crystal & symmetry & case & theory & remark & result & expt. \\
\hline
ZrSi & Cmcm & - & LAK & - & density of states within about 0.4 eV of the Fermi level 0.348 states/eV per atom & - \\
La3Ni2 & Fmmm & - & rev-vdW-DF2 & - & density of states within about 0.4 eV of the Fermi level 1.180 states/eV per atom & - \\
Sc₂Ag₃ & I4/mmm & - & DFT (r2SCAN) & - & density of states within about 0.4 eV of the Fermi level 0.636 states/eV per atom & - \\
In₄N₂PAs & Cm & - & optPBE-vdW & - & density of states within about 0.4 eV of the Fermi level 0.164 states/eV per atom & - \\
Ba₂Te₂SeS₃ & Fmm2 & - & DFT (LDA) & - & density of states within about 0.4 eV of the Fermi level 0.217 states/eV per atom & - \\
Sr₃Ca₃CoCu₂Al₃ & Cm & at p = 1 GPa & r²SCAN+rVV10 & - & density of states within about 0.4 eV of the Fermi level 0.832 states/eV per atom & - \\
Mg2Zn3Al & R-3m & - & hybrid DFT (HSE06) & - & density of states within about 0.4 eV of the Fermi level 0.286 states/eV per atom & - \\
MnGa₄ & Im3̄m & (111) in-plane biaxial strain of +2% & DFT-PBEsol & - & density of states within about 0.4 eV of the Fermi level 0.411 states/eV per atom; highest zone-centre vibration of the computed cell 354.2 cm⁻¹; largest spin moment on one atom 1.128 μB; energy relative to the unstrained cell 8.793 meV/atom; mean in-plane stress, positive in tension 4.115 GPa & unstrained MnGa4 (cubic PtHg4 type, Im-3m): ordered moment 0.8 μB (for Mn, 1.5 K, neutron powder diffraction) \\
Sc₃CoNiPt & I4/mmm & - & PBEsol+SOC & - & density of states within about 0.4 eV of the Fermi level 0.634 states/eV per atom; largest spin moment on one atom 0.556 μB; largest orbital moment on one atom, in size 0.035 μB & - \\
CrHfAs2 & P-3m1 & -1% biaxial strain in the (0001) plane & hybrid DFT (HSE06) & - & density of states within about 0.4 eV of the Fermi level 0.319 states/eV per atom; largest spin moment on one atom 3.373 μB; energy relative to the unstrained cell 2.064 meV/atom; mean in-plane stress, positive in tension -1.860 GPa & - \\
Pd₂InF₈ & C2/m & uniaxial [010] strain of -0.5% & DFT (r2SCAN) & - & density of states within about 0.4 eV of the Fermi level 0.226 states/eV per atom; energy relative to the unstrained cell 0.180 meV/atom; uniaxial stress, positive in tension -0.655 GPa & - \\
Zr₂N & P4₂/mnm & - & DFT (r2SCAN) & - & density of states within about 0.4 eV of the Fermi level 0.462 states/eV per atom & - \\
BaPdSiGe₂ & Fmm2 & - & HSE12+SOC & - & density of states within about 0.4 eV of the Fermi level 0.296 states/eV per atom & - \\
Si3C & P3m1 & at 9 GPa & hybrid DFT (HSE06) & doubtful: the cell's symmetry or starting geometry may have kept it from a lower structure & density of states within about 0.4 eV of the Fermi level 0.255 states/eV per atom & - \\
YFe₂Si₂ & Fmmm & - & hybrid DFT (HSE06) & - & density of states within about 0.4 eV of the Fermi level 0.382 states/eV per atom; highest zone-centre vibration of the computed cell 455.7 cm⁻¹ & - \\
TiNb₃Al₄ & Pm & - & DFT (r2SCAN) & - & density of states within about 0.4 eV of the Fermi level 0.580 states/eV per atom; highest zone-centre vibration of the computed cell 358.7 cm⁻¹; energy of mixing from TiAl and NbAl in the Pnma structure -2.401 meV/atom & - \\
Sr₄Ag₃AuP₂Sb₂ & Imm2 & - & hybrid DFT (HSE06) & - & density of states within about 0.4 eV of the Fermi level 0.035 states/eV per atom; energy of mixing from Sr2Ag2PSb and Sr2Au2PSb in the P-6m2 structure 7.074 meV/atom & - \\
La₆P₂Se₃S & C2 & - & HSEsol & - & density of states within about 0.4 eV of the Fermi level 0.360 states/eV per atom & - \\
Y3GeSe2 & C2/m & - & hybrid DFT (HSE06) & - & density of states within about 0.4 eV of the Fermi level 0.258 states/eV per atom & - \\
Ta₂TiAlN₂ & P4/nmm & - & hybrid DFT (HSE06) & - & density of states within about 0.4 eV of the Fermi level 0.370 states/eV per atom & - \\
Co₅NiPt₃ & P31m & - & DFT-PBEsol & - & density of states within about 0.4 eV of the Fermi level 1.011 states/eV per atom; spin polarisation near the Fermi level -59.95 %; shear modulus (Hill average) 117.5 GPa; Young's modulus (Hill average) 304.8 GPa; highest zone-centre vibration of the computed cell 296.3 cm⁻¹; largest spin moment on one atom 1.841 μB & - \\
Hf₂NbRh₆Zn₃ & Immm & uniaxial [010] strain of -2.25% & r²SCAN+SOC & - & density of states within about 0.4 eV of the Fermi level 0.411 states/eV per atom & - \\
CuAg₂Ni₃O₆ & C2/m & - & DFT (LDA) & - & density of states within about 0.4 eV of the Fermi level 0.561 states/eV per atom; spin polarisation near the Fermi level 24.50 %; largest spin moment on one atom 0.595 μB & - \\
Ru₄AlGe₃ & Im3̄m & - & LAK & - & density of states within about 0.4 eV of the Fermi level 0.266 states/eV per atom; energy of mixing from RuAl and RuGe in the Pm-3m structure -32.68 meV/atom & - \\
Y₂ScRh₃Ni₃In₃ & Imm2 & (010) in-plane biaxial strain of +1% & rev-vdW-DF2 & - & density of states within about 0.4 eV of the Fermi level 0.672 states/eV per atom & - \\
MgAl₃ & Fmmm & - & TM & - & density of states within about 0.4 eV of the Fermi level 0.385 states/eV per atom & - \\
SrCdCu₄O₆ & Pmm2 & (001) in-plane biaxial strain of +3.6% & DFT (r2SCAN) & - & density of states within about 0.4 eV of the Fermi level 0.309 states/eV per atom; energy relative to the unstrained cell 25.05 meV/atom; mean in-plane stress, positive in tension 9.092 GPa & - \\
Ta₂Nb₂S₇Se & P3m1 & - & hybrid DFT (HSE06) & - & density of states within about 0.4 eV of the Fermi level 0.431 states/eV per atom & - \\
Ta₂NbSn₃Se₆ & P6̄2m & - & LAK & doubtful: the k-mesh, or the interpolation on it, may be too coarse & density of states within about 0.4 eV of the Fermi level 0.385 states/eV per atom & - \\
SrYAl₂Ga₂ & Imm2 & - & vdW-DF2 & - & density of states within about 0.4 eV of the Fermi level 0.550 states/eV per atom; energy of mixing from SrYAl4 and SrYGa4 in the F-43m structure 1.183 meV/atom & - \\
Mn₇S₃Te₄ & Imm2 & constrained to the Zn₇S₃Te₄ lattice & r²SCAN+rVV10 & - & density of states within about 0.4 eV of the Fermi level 0.244 states/eV per atom; spin polarisation near the Fermi level -48.92 %; largest spin moment on one atom 4.494 μB & - \\
Ta₅W & C2/m & - & optB88-vdW & - & density of states within about 0.4 eV of the Fermi level 1.152 states/eV per atom & - \\